Computed values

The (112̄0) face of hexagonal La₂O₂S in P3̄m1 (10.2 Å film) was studied in PBEsol, where its calculated E_gap equals 2.4 eV.

Within HSE06@PBE, the (100) face of ordered Sn₀.₂₅Si₀.₇₅ in C2/m (13.2 Å film, hydrogen-capped) is found to have a calculated E_gap of 1.4 eV.

TiTaO4 in I41md was studied in PBE, where its calculated E_gap equals 0.0 eV.

NaH4N3C3O4 in P-1 was studied in PBE+D3(BJ), where its calculated E_gap equals 4.6 eV. Measurements on it find an optical gap of 5.06 eV (powder, UV/Vis absorption edge).

Within PBE0@PBE, the (100) face of PdLaKO₃ in C2/m (13.0 Å film) is found to have a calculated E_gap of 2.8 eV.

A 2D sheet of CdCaBr₄ in P2/m (2 layers) was studied in HSE06@PBE, where its calculated E_gap equals 4.4 eV.

CuNa₂F₄ in P2₁/c was studied in HSE06, where its calculated E_gap equals 5.0 eV.

Within r2SCAN+D4, a 2D sheet of LiOH in P4/nmm (2 layers) is found to have a calculated E_gap of 4.7 eV.